Simulation summary

Calculations on the barium bismuth iodide Ba4Bi2I (I-42d, tetragonal) with r²SCAN+rVV10 yield a cell volume per atom of 42.3 Å3/atom.
With r²SCAN, we obtain for the cesium rubidium phosphide Cs6RbP (C2/c, monoclinic) a cell volume per atom of 97.8 Å3/atom.
With r²SCAN, we obtain for the barium nickel oxide Ba3NiO4 (R-3c, rhombohedral) a cell volume per atom of 18.4 Å3/atom.
Calculations on the strontium vanadium oxide Sr3V2O8 (R-3m, rhombohedral) with r²SCANh yield a cell volume per atom of 14.0 Å3/atom. Measurements on it find a volume of 14.10 Å³/atom (diffraction).
Calculations on the magnesium mercury sulfide Mg4HgS5 (C2/m, monoclinic) with r²SCAN+rVV10 yield a cell volume per atom of 18.8 Å3/atom.
With r²SCAN+rVV10, we obtain for the lithium yttrium telluride LiY3Te4 (I4/mmm, tetragonal) a cell volume per atom of 28.5 Å3/atom.
Calculations on Tb5S7 (C2/m) with r²SCAN+rVV10 yield a cell volume per atom of 22.8 Å3/atom.
With r²SCAN+rVV10, we obtain for MgMn5O8 (I-4m2) a cell volume per atom of 10.9 Å3/atom.
Calculations on FeCo3Al2 intermetallic (P-3m1, trigonal) with revTPSS yield a cell volume per atom of 11.2 Å3/atom.
With r²SCAN, we obtain for the titanium tin sulfide TiSnS2 (R-3m, rhombohedral) a cell volume per atom of 21.2 Å3/atom.
Calculations on AgAl8 intermetallic (P-3m1, trigonal) with r²SCAN yield a cell volume per atom of 16.1 Å3/atom.
With r²SCAN, we obtain for Sc2OSe2 (C2/m, monoclinic) a cell volume per atom of 20.3 Å3/atom.